Calculated properties

We ran rev-vdW-DF2 on a 2D slab of WSnS4 (space group No. 12) (2L) and found that its calculated bandgap energy is 0.00 eV. We ran DFT-HSE06 on TlAlPo2 (space group No. 140) and found that its calculated bandgap energy is 0.69 eV. We ran DFT-r2SCAN on ordered InAs0.5Sb0.5 (space group No. 12) and found that its calculated bandgap energy is 0.00 eV. Experiment gives InAs0.5Sb0.5 (alloy, zinc blende, F-43m) a band gap of 0.11 eV (film, 5 K, magneto-infrared transmission). When a Sc3Ga(311) slab (space group No. 221) (7.8 Å thin film) is calculated with WC, the calculated bandgap energy is 0.00 eV. When a ScInZnSe3(001) slab (space group No. 11) (9.7 Å thin film) is calculated with N12, the calculated bandgap energy is 1.27 eV. When TaPd3 (space group P21/m) is calculated with DFT-HSE06, the calculated bandgap energy is 0.00 eV. We ran DFT-HSE06 on MgSbTe2Br (space group C2/m) and found that its calculated bandgap energy is 1.82 eV. We ran DFT-HSE06 on MgY2F8 (space group C2/m) and found that its calculated bandgap energy is 9.58 eV. When a (001) film of Ti5Ru6As (about 13 Å thick (on the ordered crystal's own axes), with Hf for the outermost Ti) is calculated with HSE12s, the calculated bandgap energy is 0.00 eV. We ran DFT-PBEsol on the (010) surface of RhAsS (space group Pca21) (11.5 Å film) and found that its calculated bandgap energy is 0.25 eV. Measurements on bulk RhAsS (phase not stated) find a band gap of 1.2 eV. When a slab model of the (100) surface of PtSnSe (≈9 Å thick, Sn → Ge substitution at the outermost Sn sites) is calculated with DFT-r2SCAN, the calculated bandgap energy is 0.17 eV. We ran DFT-r2SCAN on BeCdHgS3 (space group No. 156) and found that its calculated bandgap energy is 1.22 eV. We ran DFT-r2SCAN on a W2Pt4Ni3(100) slab (space group No. 12) (8.1 Å thin film) and found that its calculated bandgap energy is 0.00 eV. When ordered CoAl0.75Ga1.25 (space group No. 215) is calculated with DFT-HSE06, the calculated bandgap energy is 0.00 eV. We ran HISS on a Sr3Al2Ge2(010) slab (space group No. 71) (9.6 Å thin film) and found that its calculated bandgap energy is 0.00 eV. When a Mn4NiAuN2(11-20) slab (space group No. 187) (5.6 Å thin film) is calculated with HSEsol, the calculated bandgap energy is 0.00 eV. We ran DFT-HSE06 on a Ta3W2C5(010) slab (space group No. 71) (4.4 Å thin film) and found that its calculated bandgap energy is 0.00 eV. We ran DFT-HSE06 on a (010) film of Mg2ZnSi (about 8 Å thick (on the ordered crystal's own axes)) and found that its calculated bandgap energy is 0.00 eV. We ran r2SCAN+D3(BJ) on a 2D slab of 16H polytype of CdI2 (space group No. 186) (2L) and found that its calculated bandgap energy is 2.85 eV. As measured, CdI2 (P-3m1) has a band gap of 3.48 eV (an indirect gap, at 77 K, by optical absorption, on a single crystal). We ran HSE06@PBE on WSTe (space group No. 186) and found that its calculated bandgap energy is 0.97 eV. We ran GAM on Sr3SnGe2F18 (space group R32) and found that its calculated bandgap energy is 5.64 eV. When a Hf2ZrVN4(11-20) slab (space group No. 160) (6.3 Å thin film) is calculated with DFT-HSE06, the calculated bandgap energy is 0.00 eV. When PtTa2Te2Se4 (space group No. 12) is calculated with r2SCAN+rVV10, the calculated bandgap energy is 0.00 eV. When the (11-20) surface of TaTi2O6 (space group P-31m) (5.0 Å film) is calculated with DFT-HSE06, the calculated bandgap energy is 1.22 eV.